delta-hafnium(III) nitride was studied in GGA-PBE, where its density equals 13.71 g/cm³, its lattice constant a equals 4.535 Å and its mean distance from the Hf site to its 6 nearest neighbours equals 2.267 Å. In experiments on it, the density is 13.8 g/cm³ and a = 4.51 Å (cubic, combustion-synthesized powder).
Fe5Co3 [C2/m] (-2.4% (001) biaxial strain) was studied in MACE-MPA-0 (machine-learned potential), where its volume equals 11.4 Å³ per atom.
Within BLYP, ordered AlSb0.25As0.75 [P-43m] is found to have a mean electron mass of 0.09 electron masses.
sodium manganese(III) oxide [P2/c] was studied in GGA-PBEsol, where its mean electron mass equals 1.65 electron masses.
MoCo3Ge4 [R3] was studied in r²SCAN, where its net moment equals 0.36 μB per atom.
Within LDA, Ag2In3 [C2/m] (at 0.5 GPa) (remark: doubtful: the k-mesh, or the interpolation on it, may be too coarse) is found to have a density of states within about 0.2 eV of the Fermi level of 0.353 states/eV per atom.
ordered Hf0.5Zr0.5O2 [P-4m2] was studied in revPBE, where its volume equals 11.7 Å³ per atom.
An ultrathin sheet of HfW2S3Se3 (in-plane εxx = εyy = +1%) was studied in SevenNet-0 (machine-learned potential), where its energy relative to the unstrained cell equals 2.444 meV/atom and its mean in-plane stress, positive in tension equals 1.178 N/m.
Within LAK, KNi2Se2 [I4/mmm] ((001)-plane biaxial strain: +2.4%, cell clamped out of plane) is found to have a theoretical band gap of 0.00 eV. In the lab, unstrained KNi2Se2 (I4/mmm) shows a band gap of 0 eV (metallic, no gap).
Within AM05, NbSbBr [P3m1] (-0.5% biaxial strain in the (0001) plane) is found to have a density of states within about 0.2 eV of the Fermi level of 0.622 states/eV per atom and a mean Fermi velocity of 3.783 10⁵ m/s.
orthorhombic lanthanum orthotantalate was studied in SevenNet-l3i5 (machine-learned potential), where its volume equals 14.1 Å³ per atom. In the lab, LaTaO4 (Cmc21) shows a volume of 13.61 Å³/atom (diffraction).
MnCo2Ni [Pmma] was studied in MEAM (force field), where its lowest optical phonon at the zone centre (negative if imaginary) equals 137.9 cm⁻¹.
Within r²SCAN, ordered Hf0.25Ti0.75Si0.75Ge0.25 [Pm] is found to have a mean distance from the Hf site to its 7 nearest neighbours of 2.713 Å.
Within HSE06@PBE, ordered Sn0.25Ge0.75O2 [C2/m] (+1% [001] uniaxial strain, lateral dimensions fixed) is found to have a theoretical band gap of 3.29 eV.
Within optB88-vdW, NbTi3C2Si2 [Pmm2] (+1% (010) biaxial strain) is found to have a density of states within about 0.2 eV of the Fermi level of 0.724 states/eV per atom, an energy relative to the unstrained cell of 2.880 meV/atom and a mean in-plane stress, positive in tension of 2.932 GPa.
Within GGA-PBE, LaH2F [P6/mmm] (under uniaxial strain of -2% in the [11-20] direction) is found to have a theoretical smallest direct gap of 2.276 eV.